Simulation summary

formula & symmetry & functional & remark & result & experiment \\
\hline
rocksalt vanadium nitride & Fm$\bar{3}$m & OFR2 & - & atomic volume 9 Å^3/atom & volume 8.77 Å³/atom (diffraction) \\
HgCl & I4/mmm & BLYP & - & lattice parameter a 5.065 Å; lattice parameter c 11.203 Å & a = 4.459, c = 11 Å (tetragonal) \\
gadolinium orthoferrite perovskite & - & r2SCAN & the highest polar mode's & ω$_{TO}$(Γ) 534 cm^-1 & - \\
PdGa intermetallic & P2$_{1}$3 & rVV10 & - & lattice parameter a 5.007 Å & a = 4.88 Å (FeSi type (B20)) \\
WCl4 & C2/m & r2SCAN0 & - & atomic volume 25 Å^3/atom & - \\
nickel orthotellurate & R3 & r2SCAN+D3 & in its own antiferromagnetic order & magnetic moment per atom 0.0 μB/atom & - \\
B2 AlSc & - & SCAN & - & formation enthalpy -0.5 eV per atom & - \\
GdAs & Fm-3m & rev-vdW-DF2 & - & magnetic moment per atom 3.5 μB/atom & - \\
ZB indium phosphide & - & rev-vdW-DF2 & without LO-TO splitting & ω$_{max}$(Γ) 290 cm^-1 & highest zone-centre phonon 308.2 cm⁻¹ (zincblende, 4.2 K, quoted from earlier work) \\
orthorhombic terbium manganite & - & SCAN & in its own antiferromagnetic order; 4f moments left out & magnetic moment per atom 0.0 μB/atom & - \\
Ba$_{3}$MgO$_{9}$Sb$_{2}$ & P6$_{3}$/mmc & BLYP & of the electrons alone, at long wavelengths & optical refractive index 1.98; n$_{max}$ − n$_{min}$ 0.0468 & - \\
inverse spinel cobalt gallate & Imma & LAK & in its own antiferromagnetic order & magnetic moment per atom 0.0 μB/atom & - \\
yttrium orthovanadate & I4$_{1}$/amd & revPBE & - & maximum phonon frequency at Γ with the non-analytical term correction 913 cm^-1 & - \\
rhombohedral SbI3 & R-3 & r2SCAN+D3 & - & calculated band-gap energy 2.3 eV & band gap 2.3 eV \\
tellurium tetraiodide & I4$_{1}$/amd & HSEsol & - & calculated band-gap energy 2.5 eV & - \\
copper thiophosphate & Pmn2$_{1}$ & RPBE & - & formation enthalpy -0.2 eV per atom & - \\
orthorhombic iridium monosilicide & - & B3LYP & - & formation enthalpy -0.7 eV per atom & formation enthalpy -129 kJ/mol \\
D024 HfPd$_{3}$ & P6$_{3}$/mmc & r2SCAN+rVV10 & - & atomisation energy per atom 5.90 eV per atom & - \\
CeP$_{2}$S$_{7}$Tl$_{2}$ & P2$_{1}$/c & MS2 & - & spin magnetic moment μ$_{S}$ on the cerium atom 0.99 Bohr magnetons & - \\
cesium antimony iodide & P$\bar{3}$m1 & optB86b-vdW & - & formation enthalpy -0.9 eV per atom & - \\
rhombohedral neodymium aluminate & - & PBE0 & 4f levels left out & calculated band-gap energy 6.6 eV & - \\
tolbachite (copper(II) chloride) & - & BLYP & it relaxed far from the starting structure & spin magnetic moment μ$_{S}$ on the copper atom 0.47 Bohr magnetons & ordered moment 0.5 μB (for Cu, at 2 K, by neutron diffraction, on a powder) \\
phenakite-type FLiBe & - & PET-OMATPES (a learned potential that was trained on r2SCAN), at its own relaxed structure and not DFT's & - & atomic volume 11 Å^3/atom & volume 10.82 Å³/atom (diffraction) \\
zincblende gallium nitride & - & r2SCAN+rVV10 & - & lattice parameter a 4.488 Å & a = 4.53 Å (zincblende) \\
Y$_{5}$Pb$_{3}$ intermetallic & P6$_{3}$/mcm & PBE+D3 & - & atomic volume 29 Å^3/atom & - \\
chalcopyrite manganese germanium diphosphide & - & r2SCAN+D3 & D3 may have made this false & calculated band-gap energy 1.1 eV & - \\
zinc-blende GaSb & F-43m & r2SCAN & - & formation enthalpy -0.2 eV per atom & formation enthalpy -41.8 kJ/mol, or -0.217 eV/atom (298 K) \\
Tl$_{2}$Hg$_{3}$S$_{4}$ (thallium mercury sulfide) & C2/c & LDA & - & formation enthalpy -0.2 eV per atom & - \\
tetraindium triselenide & Pnnm & PBEsol & - & calculated band-gap energy 0.0 eV & band gap 0.65 eV \\
chalcopyrite AgGaS2 & I-42d & HSE06 & - & ε$_{∞}$ 5.71 & electronic permittivity 5.7 (optical reflectivity) \\
hexagonal chromium disilicide & - & vdW-DF3-opt2 & - & formation enthalpy -0.3 eV per atom & formation enthalpy -23 kcal/mol (298 K) \\
kosmochlor (CrNaO$_{6}$Si$_{2}$) & - & HSE06 & - & isotropic modulus of rigidity 80.3 GPa; E (polycrystalline average) 201 GPa; polycrystalline Poisson's ratio ν 0.248; stiffness matrix element C11 225 GPa; stiffness matrix element C12 92.9 GPa; stiffness matrix element C13 59.4 GPa & - \\